DFT results

TaV3Au8 (Immm); SevenNet-0 (machine-learned potential); lowest optical-branch frequency at the BZ center (negative for an imaginary mode) -34.54 cm⁻¹
Na3AsS4 (sodium thioarsenate) (No. 121), on the lattice of Ag3AsS4; hybrid DFT (HSE06); theoretical electronic band gap 3.65 eV
H8Zn3P2O12 (No. 14); hybrid DFT (HSE06); theoretical minimum vertical band gap 6.157 eV
Ir2TiGa (No. 225); DFT (PBEsol); volume 14.3 Å³/atom
VPt2S2Se4 (No. 164), spins alternating (10-10) planes; rev-vdW-DF2; volume 19.8 Å³/atom
ScIn2Al2As5 (No. 160); DFT (PBEsol) (remark: doubtful); electron band mass 2.91 m₀
Pb2TiBiSe6 (R-3), -1% biaxial strain in the (0001) plane; SevenNet-l3i5 (machine-learned potential); volume 28.3 Å³/atom
Cs5AuAsP (No. 166), R-3m order with 0% unlike pairs; SevenNet-0 (machine-learned potential); volume 40.7 Å³/atom
Ba6Zn2HgIn3 (No. 71), +4.5% shear strain between [010] and [100]; r2SCAN+SOC; theoretical electronic band gap 0.00 eV
Os4FeGa5 (P4/mmm), -0.8% biaxial strain in the (110) plane; DFT (PBEsol); D(E) averaged from about 0.2 eV below to about 0.2 eV above E_F 0.825 states/eV per atom; spin polarisation near the Fermi level -15.36 %; highest spin moment of any atom 0.975 μ_B; ΔE vs. the undeformed cell 2.462 meV atom⁻¹; average of the two in-plane principal stresses (tension taken as positive) -3.662 GPa
Mo3InO9 (No. 183), +2.4% uniaxial strain along [0001]; vdW-DF-cx; theoretical electronic band gap 0.00 eV
V4AlGa (Cmmm); DFT (PBEsol) (remark: doubtful: two programs disagree under PBEsol); extinction coefficient at 589 nm 3.129
TlInF2 (No. 38); optB88-vdW; lowest optical-branch frequency at the BZ center (negative for an imaginary mode) 30.43 cm⁻¹
SiC2N4 (No. 224); PBEsol+D3(BJ); theoretical electronic band gap 4.22 eV
SmNiO3 (Pm-3m), started as Pm-3m; DFT (PBEsol); volume 10.4 Å³/atom [experiment: SmNiO3 (Pnma): volume = 10.96 Å³/atom (diffraction)]
ordered CdS0.1Se0.1Te0.8 (No. 12); DFT (PBEsol); volume 25.7 Å³/atom
MnTe2 (manganese ditelluride) (No. 64); rev-vdW-DF2; D(E) averaged from about 0.2 eV below to about 0.2 eV above E_F 0.731 states/eV per atom; spin polarisation near the Fermi level -18.13 %; highest spin moment of any atom 2.882 μ_B [experiment: MnTe2 (cubic, Pa-3): ordered moment = 5 μB (for Mn, 4.2 K)]
NbNi8 (I4/mmm), -0.75% biaxial strain in the (100) plane; DFT (PBEsol); c lattice constant 3.516 Å; theoretical density 9.505 g/cm^3; average nearest-neighbor distance ⟨d_NN⟩ 2.443 Å; shortest center-to-vertex distance in the Nb coordination polyhedron 2.501 Å; d_max from Nb to its first coordination shell 2.534 Å; strain along the (100) plane normal 0.630 %
LaNbP2 (No. 166), on the lattice of LaHfP2; PET-MAD-S 1.6 (machine-learned potential); bulk modulus B 82 GPa
Hf3Sn2S3Se7 (P3m1); DFT (LDA) (remark: doubtful: it includes the strain energy of another functional's geometry); formation energy -1.02 eV per atom
TiCo2NiSi5 (No. 156); DFT (LDA); D(E) averaged from about 0.2 eV below to about 0.2 eV above E_F 0.425 states/eV per atom
ZnHg2S3 (No. 9); hybrid DFT (HSE06); absorption edge at α = 10 μm⁻¹ 2.661 eV; R at 589 nm 21.92 %; index of refraction at 589 nm 2.718; extinction coefficient at 589 nm 0.317; index of refraction at 193 nm 2.619; extinction coefficient at 193 nm 0.948
tetragonal CaTiO3 (I4/mcm), -3% biaxial strain in the (001) plane; rigid-ion Morse (force field); volume 10.9 Å³/atom [experiment: unstrained CaTiO3 (I4/mcm): volume = 11.76 Å³/atom (298 K, diffraction)]
ZrSnSe4, nanosheet, +1% biaxial strain in its plane; r2SCAN+rVV10; D(E) averaged from about 0.2 eV below to about 0.2 eV above E_F 0.122 states/eV per atom
PtCuGaAl (No. 216); DFT (r2SCAN); D(E) averaged from about 0.2 eV below to about 0.2 eV above E_F 0.210 states/eV per atom; mean carrier speed at the Fermi energy 12.04 10⁵ m/s
C2H4Bi4 (No. 9); r2SCAN+D3(BJ); directionally averaged hole effective mass (harmonic mean) 1.028 m₀
Zr5Al2Si3 (R-3m); DFT (r2SCAN); theoretical density 4.717 g/cm^3; average nearest-neighbor distance ⟨d_NN⟩ 2.705 Å; unit-cell edge length a 3.701 Å; c lattice constant 52.92 Å; mean distance between the silicon site and the 6 closest atoms 2.652 Å
MgGeN2 (magnesium germanium nitride) (No. 166), +0.5% uniaxial strain along [1-100]; PET-OMat-S+D3(BJ) (machine-learned potential); ΔE vs. the undeformed cell 0.282 meV atom⁻¹; uniaxial stress (tension positive) 1.922 GPa
Sc2GeSe (No. 156); OFR2; theoretical electronic band gap 0.00 eV
Hf4BN3 (No. 221); vdW-DF3-opt1; volume 11.9 Å³/atom
Mo4Cr3WMn4Al4 (P-43m); AM05; D(E) averaged from about 0.4 eV below to about 0.4 eV above E_F 0.852 states/eV per atom; spin polarisation near the Fermi level -39.02 %; highest spin moment of any atom 1.281 μ_B
V2ReS6 (Cm), -0.75% uniaxial strain along [010]; HSEsol+SOC; D(E) averaged from about 0.2 eV below to about 0.2 eV above E_F 0.303 states/eV per atom